Calculated properties

compound; symmetry; system; method; remark; result; measured
ZnMgO₂; P3m1; -; SevenNet-0 (machine-learned potential); -; "shear modulus (Hill average) 44.04 GPa; Young's modulus (Hill average) 118.1 GPa; energy relative to the Cmmm (form 1) structure -31.56 meV/atom"; -
Mg₄SiGe; P4/mmm; -; SevenNet-l3i5 (machine-learned potential); -; "shear modulus (Hill average) 24.48 GPa; Young's modulus (Hill average) 64.16 GPa; elastic constant C11 88.62 GPa; elastic constant C12 39.49 GPa; elastic constant C13 40.37 GPa; elastic constant C33 90.44 GPa"; -
Nb₄C₃N; Pm3̄m; -; DFT (r2SCAN); -; "shear modulus (Hill average) 204.9 GPa; Young's modulus (Hill average) 505.3 GPa; elastic constant C11 687.7 GPa; elastic constant C12 129.2 GPa; elastic constant C44 166.3 GPa"; -
Cd₂Li; P6/mmm; -; PET-OMat-S (machine-learned potential); -; "shear modulus (Hill average) 12.00 GPa; Young's modulus (Hill average) 32.49 GPa; elastic constant C11 74.08 GPa; elastic constant C12 41.74 GPa; elastic constant C13 9.52 GPa; elastic constant C33 69.12 GPa"; -
GeC3; P-4m2; -; rev-vdW-DF2; -; "shear modulus (Hill average) 226.9 GPa; Young's modulus (Hill average) 521.4 GPa; elastic constant C11 555.9 GPa; elastic constant C12 32.02 GPa; elastic constant C13 118.2 GPa"; -
Cd₂AsI; P3m1; -; SevenNet-0 (machine-learned potential); -; "shear modulus (Hill average) 6.12 GPa; Young's modulus (Hill average) 16.44 GPa; elastic constant C11 45.43 GPa; elastic constant C12 26.82 GPa; elastic constant C13 5.59 GPa; elastic constant C33 17.95 GPa"; -
L12 Cu₃Fe; -; -; EAM (force field); not the ground state; "shear modulus (Hill average) 40.49 GPa; Young's modulus (Hill average) 110.0 GPa; elastic constant C11 152.1 GPa; elastic constant C12 119.0 GPa; elastic constant C44 72.64 GPa; Poisson's ratio (Hill average) 0.359"; -
Zn₃MgS₄; P3m1; -; PET-MAD-S 1.6+D3(BJ) (machine-learned potential); -; "shear modulus (Hill average) 28.54 GPa; Young's modulus (Hill average) 75.71 GPa; elastic constant C11 113.3 GPa; elastic constant C12 55.98 GPa; elastic constant C13 45.37 GPa; elastic constant C33 134.9 GPa"; -
zinc-blende SiGe; F-43m; -; DFT-PBE; -; "shear modulus (Hill average) 54.78 GPa; Young's modulus (Hill average) 131.8 GPa; elastic constant C11 129.0 GPa; elastic constant C12 46.48 GPa; elastic constant C44 66.21 GPa"; -
Ti₂HfPb₃O₉; Pmm2; -; MACE-MPA-0 (machine-learned potential); -; "shear modulus (Hill average) 21.43 GPa; Young's modulus (Hill average) 58.34 GPa; Poisson's ratio (Hill average) 0.361; longitudinal speed of sound in a polycrystal 3.454 km/s; transverse speed of sound in a polycrystal 1.609 km/s; elastic Debye temperature 224.3 K"; -
SnAg₂MgSe₄; C2/m; -; PET-OMAD-S (machine-learned potential); -; "shear modulus (Hill average) 24.16 GPa; Young's modulus (Hill average) 64.82 GPa; Poisson's ratio (Hill average) 0.342; longitudinal speed of sound in a polycrystal 3.894 km/s; transverse speed of sound in a polycrystal 1.910 km/s; elastic Debye temperature 231.0 K"; -
cesium lead iodide; Pm3̄m; -; PET-OMat-S (machine-learned potential); -; "shear modulus (Hill average) 6.51 GPa; Young's modulus (Hill average) 17.09 GPa; elastic constant C11 35.13 GPa; elastic constant C12 5.11 GPa; elastic constant C44 3.43 GPa; Poisson's ratio (Hill average) 0.312"; -
HgCd₄Se₅; I4̄m2; -; DFT-PBEsol; -; "shear modulus (Hill average) 15.16 GPa; Young's modulus (Hill average) 41.45 GPa; elastic constant C11 77.65 GPa; elastic constant C12 32.67 GPa; elastic constant C13 46.33 GPa; elastic constant C33 62.96 GPa"; -
Ga₂LaN₃; P3̄m1; -; DFT-PBEsol; -; "shear modulus (Hill average) 37.97 GPa; Young's modulus (Hill average) 105.7 GPa; elastic constant C11 226.0 GPa; elastic constant C12 129.3 GPa; elastic constant C13 105.2 GPa; elastic constant C33 344.6 GPa"; -
Al₅PAs₃Sb; Cm; -; GFN1-xTB (tight binding); -; "shear modulus (Hill average) 27.75 GPa; Young's modulus (Hill average) 73.35 GPa; Poisson's ratio (Hill average) 0.322; Vickers hardness (empirical estimate) 4.189 GPa; longitudinal speed of sound in a polycrystal 5.247 km/s; transverse speed of sound in a polycrystal 2.689 km/s"; -
titanium nitride; -; -; PET-OMat-S (machine-learned potential); -; "shear modulus (Hill average) 153.3 GPa; Young's modulus (Hill average) 388.6 GPa; elastic constant C11 531.1 GPa; elastic constant C12 151.8 GPa; elastic constant C44 133.0 GPa; Poisson's ratio (Hill average) 0.267"; shear modulus = 192 GPa (cubic), Young's modulus = 440 GPa, C11 = 625 GPa (cubic), C12 = 165 GPa (cubic), C44 = 163 GPa (cubic), Poisson's ratio = 0.25
cubic barium stannate; -; -; DFT-PBE; -; "shear modulus (Hill average) 88.81 GPa; Young's modulus (Hill average) 217.9 GPa; Poisson's ratio (Hill average) 0.227; longitudinal speed of sound in a polycrystal 6.050 km/s; transverse speed of sound in a polycrystal 3.595 km/s"; shear modulus = 99.9 GPa (cubic, ceramic, 298 K, about 95% dense), Young's modulus = 244 GPa (powder, ultrasonic pulse-echo), Poisson's ratio = 0.221 (polycrystal, 95% dense, ultrasonic pulse-echo), longitudinal speed of sound = 6373 m/s (cubic, ceramic, ultrasonic pulse-echo), transverse speed of sound = 3814 m/s, or 3.814 km/s (cubic, ceramic, ultrasonic pulse-echo)
cubic BaTiO3; Pm-3m; at 4 GPa, started as I4/mcm; DFT-PBEsol; -; "shear modulus (Hill average) 124.3 GPa; Young's modulus (Hill average) 308.4 GPa; elastic constant C11 351.5 GPa; elastic constant C12 121.5 GPa; elastic constant C44 130.9 GPa; enthalpy relative to the Pm-3m structure -0.08 meV/atom"; "BaTiO3 (cubic, Pm-3m) at ambient pressure: Young's modulus = 120 GPa (ceramic, above Tc), C11 = 214 GPa, C12 = 140 GPa, C44 = 119 GPa; BaTiO3 (tetragonal, P4mm) at ambient pressure: shear modulus = 67 GPa (293 K, polycrystal average from single-crystal data)"
zinc telluride; -; -; SevenNet-l3i5 (machine-learned potential); -; "shear modulus (Hill average) 19.30 GPa; Young's modulus (Hill average) 50.72 GPa; elastic constant C11 59.88 GPa; elastic constant C12 38.22 GPa; elastic constant C44 28.40 GPa"; shear modulus = 23.4 GPa, Young's modulus = 61.3 GPa (bulk sample, nanoindentation), C11 = 71.3 GPa (300 K), C12 = 40.9 GPa (cubic), C44 = 31.2 GPa (300 K)
Sc6InAlN8; Pmmm; -; PET-OMat-S+D3(BJ) (machine-learned potential); -; "shear modulus (Hill average) 142.4 GPa; Young's modulus (Hill average) 346.6 GPa; Poisson's ratio (Hill average) 0.217; longitudinal speed of sound in a polycrystal 8.965 km/s; transverse speed of sound in a polycrystal 5.391 km/s; elastic Debye temperature 796.0 K"; -
Ga₄InP₅; I4̄m2; -; PET-OMAD-S+D3(BJ) (machine-learned potential); -; "shear modulus (Hill average) 40.80 GPa; Young's modulus (Hill average) 104.9 GPa; elastic constant C11 145.2 GPa; elastic constant C12 34.78 GPa; elastic constant C13 63.18 GPa; elastic constant C33 118.3 GPa"; -
CrV; Pm3̄m; -; PET-OMat-S (machine-learned potential); -; "shear modulus (Hill average) 40.80 GPa; Young's modulus (Hill average) 114.8 GPa; elastic constant C11 342.5 GPa; elastic constant C12 138.5 GPa; elastic constant C44 19.64 GPa; Poisson's ratio (Hill average) 0.407"; -
Co₆TaGe₆; P6/mmm; -; MACE-MPA-0 (machine-learned potential); -; "shear modulus (Hill average) 81.03 GPa; Young's modulus (Hill average) 213.7 GPa; elastic constant C11 307.9 GPa; elastic constant C12 147.1 GPa; elastic constant C13 115.9 GPa; elastic constant C33 396.9 GPa"; -
τ-MnAl; P4/mmm; -; PET-OMat-S (machine-learned potential); -; "shear modulus (Hill average) 90.98 GPa; Young's modulus (Hill average) 224.2 GPa; elastic constant C11 299.5 GPa; elastic constant C12 49.73 GPa; elastic constant C13 92.12 GPa; elastic constant C33 197.4 GPa"; -
Ru₂PbCaO₆; Imm2; -; MACE-MPA-0 (machine-learned potential); -; "shear modulus (Hill average) 44.73 GPa; Young's modulus (Hill average) 122.5 GPa; Poisson's ratio (Hill average) 0.370; longitudinal speed of sound in a polycrystal 5.430 km/s; transverse speed of sound in a polycrystal 2.469 km/s; elastic Debye temperature 358.6 K"; -
CuSr2CBr; P4/mmm; -; PET-OMAD-S (machine-learned potential); -; "shear modulus (Hill average) 20.63 GPa; Young's modulus (Hill average) 54.59 GPa"; -
SnSi5C6; P3m1; -; PET-MAD-S 1.6 (machine-learned potential); -; "shear modulus (Hill average) 151.8 GPa; Young's modulus (Hill average) 362.2 GPa; elastic constant C11 419.4 GPa; elastic constant C12 107.6 GPa; elastic constant C13 59.14 GPa; elastic constant C33 480.1 GPa"; -
wurtzite gallium arsenide; -; at the lattice parameters of AlAs; PBE+D3; -; "shear modulus (Hill average) 40.47 GPa; Young's modulus (Hill average) 102.1 GPa; elastic constant C11 130.0 GPa; elastic constant C12 48.27 GPa; elastic constant C13 31.80 GPa"; unstrained GaAs (F-43m): shear modulus = 47 GPa (polycrystal, 298 K), Young's modulus = 116 GPa
wurtzite magnesium sulfide; -; initially wurtzite; DFT-PBEsol; -; "shear modulus (Hill average) 17.80 GPa; Young's modulus (Hill average) 48.46 GPa; energy relative to the rocksalt structure 69.34 meV/atom; Poisson's ratio (Hill average) 0.361; longitudinal speed of sound in a polycrystal 6.279 km/s"; -
InAg₂Mg; Fm3̄m; at the lattice parameters of MgAg₂Cd; PET-OMat-S (machine-learned potential); -; "shear modulus (Hill average) 17.66 GPa; Young's modulus (Hill average) 49.10 GPa; elastic constant C11 78.87 GPa; elastic constant C12 72.42 GPa; elastic constant C44 44.60 GPa; Poisson's ratio (Hill average) 0.390"; -
copper; -; -; GFN1-xTB (tight binding); -; "shear modulus (Hill average) 17.89 GPa; Young's modulus (Hill average) 49.58 GPa; elastic constant C11 86.84 GPa; elastic constant C12 64.76 GPa; elastic constant C44 24.73 GPa"; shear modulus = 45 GPa (approximate), Young's modulus = 117 GPa (bulk material), C11 = 168 GPa (single crystal, 300 K), C12 = 121.4 GPa (fcc), C44 = 75.4 GPa (single crystal, 298 K, adiabatic)
ZnMgGe₂O₆; R3; at the lattice parameters of MgZnSn₂O₆; SevenNet-0 (machine-learned potential); -; "shear modulus (Hill average) 38.11 GPa; Young's modulus (Hill average) 94.95 GPa; elastic constant C11 177.0 GPa; elastic constant C12 82.39 GPa; elastic constant C13 6.29 GPa; elastic constant C33 85.42 GPa"; -